First-principles data

Task: estimate the optB86b-vdW result for Cu3Se4 [R-3m].
Answer: average volume per atom 20.4 A^3/atom

Task: estimate the r2SCAN result for Pb₂Cu₂Sn₂Se₃S₂ [C2/m, No. 12].
Answer: average volume per atom 24.9 A^3/atom

Q: What does r2SCAN+rVV10 give for InS [P63mc]?
A: The average volume per atom is 26.3 A^3/atom.
In the lab, InS (Pnnm) shows a volume of 23.29 Å³/atom (diffraction).

Q: What does r2SCAN+rVV10 give for CdIn₃AsSe₄ [R3m, No. 160]?
A: The average volume per atom is 30.5 A^3/atom.

Q: What does r2SCAN+D4 give for Ge₂Bi₂Po₃Te₂ [P3̄m1, No. 164]?
A: The average volume per atom is 32.7 A^3/atom.

Task: estimate the r2SCAN+U result for CrHfSbO₆ [P4₂nm, No. 102].
Answer: average volume per atom 11.4 A^3/atom

Q: What does r2SCAN give for Zr₅Zn₃ [Im3̄m, No. 229]?
A: The average volume per atom is 19.4 A^3/atom.

Q: What does PBEsol give for Sc₅MgRe₄ [P4/mmm, No. 123]?
A: The average volume per atom is 18.0 A^3/atom.